When YPt4Al (Pmma) is calculated with the RPA on formation and cohesion (on PBEsol's orbitals), the formation energy by the RPA is -1.04 eV per atom.

We ran the RPA on formation and cohesion (on PBEsol's orbitals) on Ti2CAs (P63/mmc) (remark: from hcp Ti and grey As) and found that its formation energy by the RPA is -0.96 eV per atom.

When NaCl-type ZrAs is calculated with the RPA on formation and cohesion (on PBEsol's orbitals) (remark: from hcp Zr and grey As), the formation energy by the RPA is -1.19 eV per atom.

We ran the RPA on formation and cohesion (on PBEsol's orbitals) on C15 CsBi₂ and found that its formation energy by the RPA is -0.36 eV per atom and its cohesive energy by the RPA is 2.25 eV per atom.

We ran the RPA on formation and cohesion (on PBEsol's orbitals) on BeAl2S4 (I-42m) and found that its formation energy by the RPA is -1.31 eV per atom and its cohesive energy by the RPA is 4.22 eV per atom.

We ran the RPA on formation and cohesion (on PBEsol's orbitals) on LiCaAs (Pnma) and found that its formation energy by the RPA is -1.16 eV per atom and its cohesive energy by the RPA is 3.10 eV per atom.

As measured, NiGa (Pm-3m) has a formation enthalpy of -89.81 kJ/mol (powder, 298 K, direct synthesis calorimetry). When NiGa (P2₁3) is calculated with the RPA on formation and cohesion (on PBEsol's orbitals), the formation energy by the RPA is -0.40 eV per atom.

When YVB₄ (Cmmm) is calculated with the RPA on formation and cohesion (on PBEsol's orbitals), the formation energy by the RPA is -0.76 eV per atom and the cohesive energy by the RPA is 5.93 eV per atom.

In experiments on LiMoN2 (R3), the formation enthalpy is -390 kJ/mol (high-temperature calorimetry). We ran the RPA on formation and cohesion (on PBEsol's orbitals) on LiMoN₂ (P6₃/mmc) and found that its formation energy by the RPA is -0.47 eV per atom and its cohesive energy by the RPA is 4.85 eV per atom.

In the lab, Pd2Ga (Pnma) shows a formation enthalpy of -193 kJ/mol (give or take 0.021, by high-temperature direct synthesis calorimetry). When Pd₂Ga (Pnma) is calculated with the RPA on formation and cohesion (on PBEsol's orbitals), the formation energy by the RPA is -0.69 eV per atom and the cohesive energy by the RPA is 3.93 eV per atom.

When LaYO₃ (P3m1) is calculated with the RPA on formation and cohesion (on PBEsol's orbitals), the formation energy by the RPA is -3.65 eV per atom.

When Sr₂CaF₆ (Immm) is calculated with the RPA on formation and cohesion (on PBEsol's orbitals), the formation energy by the RPA is -4.12 eV per atom and the cohesive energy by the RPA is 5.02 eV per atom.

We ran the RPA on formation and cohesion (on PBEsol's orbitals) on NbTc (Pm3̄m) and found that its formation energy by the RPA is -0.39 eV per atom.

We ran the RPA on formation and cohesion (on PBEsol's orbitals) on Zn₂Si₂BN₅ (P2₁) and found that its formation energy by the RPA is -0.82 eV per atom and its cohesive energy by the RPA is 4.87 eV per atom.

When TiTc₂ (I4/mmm) is calculated with the RPA on formation and cohesion (on PBEsol's orbitals) (remark: from hcp Ti), the formation energy by the RPA is -0.33 eV per atom.

When NiAlSi (F4̄3m) is calculated with the RPA on formation and cohesion (on PBE's orbitals), the formation energy by the RPA is -0.45 eV per atom and the cohesive energy by the RPA is 4.33 eV per atom.